First-principles data

| Compound | Symmetry | lab value | Method | Remark | Formation energy [eV/atom] |
|---|---|---|---|---|---|
| GaLaO3 | #74 | - | vdW-DF-cx | - | -2.93 |
| ScInSe3 | #194 | - | PBE | doubtful: it includes the strain energy of another functional's geometry | -0.96 |
| Ni12PtFe2Mn | #166 | - | PET-OMat-S (machine-learned potential) | - | -0.08 |
| AgCs2SbBr6 double perovskite | #225 | - | SevenNet-l3i5 (machine-learned potential) | - | -1.18 |
| HgZnSeTe | #160 | - | LDA | - | -0.29 |
| Sn2InCu | #187 | - | LDA | - | 0.07 |
| Mg2Pt | #225 | Mg2Pt (I4/mcm): formation enthalpy -195.6 kJ/mol (powder, 298 K, solution calorimetry in tin) | PBEsol | - | -0.56 |
| InGa2PAs2 | P3m1 | - | LDA | - | -0.26 |
| GeSi2C3 | #156 | - | PBE | - | -0.02 |
| SnGe4SSe4 | C2/m | - | PBEsol | - | -0.28 |
| Zr3TiO6Se2 | Pm | - | PBE | - | -2.69 |
| CuSbCl4 | #12 | - | PET-OMAD-S+D3(BJ) (machine-learned potential) | - | -0.67 |